First-principles data

BaSi2 [P6/mmm] by r2SCAN => unit-cell edge length a 4.118 Å, cell parameter along the c axis 5.116 Å, mass density 4.277 g cm⁻³, mean nearest-neighbour distance 2.749 Å, shortest Si–neighbor distance in the first coordination shell 2.378 Å, maximum distance from Si to its first-shell neighbors 2.378 Å; vs experiment: a = 4.39, c = 4.83 Å (diffraction); BaSi2 (orthorhombic BaSi2 type, Pnma): density 3.68 g/cm³
orthorhombic magnesium orthogermanate [Imma] by HISS (remark: without LO-TO splitting) => top zone-centre optical mode 848 1/cm; vs experiment: Mg2GeO4 (Fd-3m): highest zone-centre phonon 777 cm⁻¹ (powder, Raman)
orthorhombic TaMo2Pt [Ama2] by r2SCAN => formation energy -0.3 eV per atom
cubic TiNiCuAl [F-43m], at 4 GPa by HSE06 => average volume per atom 13 Å³/atom
CaRu2Al3 [P4/mmm] by PET-OMAD-S (machine-learned potential) => lowest zone-center optical phonon frequency (negative if imaginary) 104.0 1/cm
cubic LiScC [F-43m], +2% uniaxial strain along [111] by PBEsol (remark: without LO-TO splitting) => top zone-centre optical mode 519 1/cm
trigonal Nb4S3Se5 [P3m1], +1.2% uniaxial strain along [1-100] by LDA => density of states N(E) averaged over approximately E_F ± 0.4 eV 0.744 states/eV per atom
tetragonal Ba2OTe [P4/nmm] by PBEsol => C33 75.61 GPa, C44 10.38 GPa, Poisson's ratio (Voigt–Reuss–Hill average) 0.314, longitudinal sound velocity v_l (polycrystalline) 3.316 km/s, aggregate shear-wave velocity V_S 1.728 km/s, Debye characteristic temperature from elastic data 183.4 K; vs experiment: Debye temperature 158 K (calorimetric, T^3 term of heat capacity)
wurtzite aluminum arsenide [P6_3mc], -1.2% uniaxial strain along [0001] by HSE06 => theoretical smallest direct gap 2.454 eV; vs experiment: unstrained AlAs (F-43m): smallest direct gap 3.02 eV (298 K, at zone centre)
trigonal TaSnS2Se2 [P3m1] by r2SCAN+rVV10 => density of states N(E) averaged over approximately E_F ± 0.2 eV 0.488 states/eV per atom
orthorhombic YSc2Rh3Ni3In3 [Imm2] by LDA (remark: doubtful: it includes the strain energy of another functional's geometry) => formation energy -0.6 eV per atom
cubic Li2TlAs [Fm-3m], on the lattice of Li2TlSb by r2SCAN => mean nearest-neighbour distance 3.046 Å, average As-site bond length (8 nearest neighbors) 3.046 Å
rhombohedral Mg4RhPd2Au [R-3m], -1% uniaxial strain along [0001] by r2SCAN => average volume per atom 16 Å³/atom
InSb [R-3m] by PBEsol => mass density 7.145 g cm⁻³, mean nearest-neighbour distance 3.018 Å, unit-cell edge length a 4.261 Å, cell parameter along the c axis 10.49 Å, average In-site bond length (3 nearest neighbors) 3.018 Å; vs experiment: InSb (F-43m): density 5.76 g/cm³ (single crystal)
tetragonal InScB2N4 [I-42m] by PBEsol (remark: without LO-TO splitting) => top zone-centre optical mode 852 1/cm
tetragonal ZrVLi [P4/nmm], at 2.5 GPa by WC => density of states N(E) averaged over approximately E_F ± 0.2 eV 0.856 states/eV per atom